Q: What does PET-OMat-S (machine-learned potential) give for Cs$_2$I$_5$In (P4/mmm)?
A: The C$_{44}$ is 0.90 GPa, the Poisson's ratio from the Hill-averaged bulk and shear moduli is 0.343, the v$_L$ (polycrystal) is 1.622 km/s, the transverse acoustic velocity v$_T$ in polycrystalline form is 0.793 km/s and the θ$_D$^el is 70.03 K.

Q: What does PET-MAD-S 1.6 (machine-learned potential) give for CsF$_6$HgLi (P$\bar{3}$1c)?
A: The formation energy per atom is -1.96 eV/atom.

Q: What does BLYP give for FHLa$_2$Te$_2$ (P$\bar{6}$m2) (remark: without LO-TO splitting)?
A: The top zone-centre optical mode is 699 cm⁻¹.

Task: estimate the DFT-r2SCAN result for Co$_4$Cr$_3$Fe (I4/mmm) (under biaxial strain of +1.5% in the (001) plane) (remark: doubtful).
Answer: mean density of states in a window of roughly ±0.4 eV centred on E$_F$ 0.925 states/eV per atom and maximum local spin moment 2.734 μ_B

Q: What does DFT-r2SCAN give for Cd$_4$Cs$_2$KP$_4$Rb (C2/m) (under biaxial strain of +2% in the (010) plane)?
A: The unit-cell edge length a is 23.65 Å, the cell length b is 4.382 Å, the c lattice constant is 7.813 Å, the calculated density is 4.187 g/cc, the mean NN distance is 2.957 Å and the shortest center-to-vertex distance in the Cd coordination polyhedron is 2.560 Å.

Q: What does DFT (LDA) give for WMnFeGa (P4222)?
A: The mean density of states in a window of roughly ±0.4 eV centred on E$_F$ is 0.631 states/eV per atom.

Q: What does DFT-PBEsol give for La4Ir3Ge (Pmm2)?
A: The mean density of states in a window of roughly ±0.2 eV centred on E$_F$ is 0.588 states/eV per atom.

Task: estimate the DFT-PBEsol result for GaAlN2 (Cm) (-1.6% biaxial strain in the (001) plane).
Answer: computed lowest direct band-gap energy E$_{dir}$ 3.004 eV

Task: estimate the DFT-HSE06 result for BeLi$_2$SiTe$_4$ (P1).
Answer: computed band-gap energy 1.19 eV

Task: estimate the r2SCAN+D3(BJ) result for Al$_2$MgO$_6$Sn (P$\bar{3}$m1) (under 1.5 GPa).
Answer: volume per atom 10.8 Å^3/atom

Q: What does WC give for NaCl-type NNp?
A: The mean density of states in a window of roughly ±0.2 eV centred on E$_F$ is 1.955 states/eV per atom, the Fermi velocity averaged over the Fermi surface is 1.695 10⁵ m/s, the spin polarization near E$_F$ is 69.84 % and the maximum local spin moment is 2.613 μ_B.
Measurements on it find an ordered moment of 1.4 μB (polycrystal, for Np).

Task: estimate the TM result for CdMg$_3$Se$_3$Te$_3$Zn$_2$ (Cm) (remark: doubtful: it includes the strain energy of another functional's geometry).
Answer: formation energy per atom -0.76 eV/atom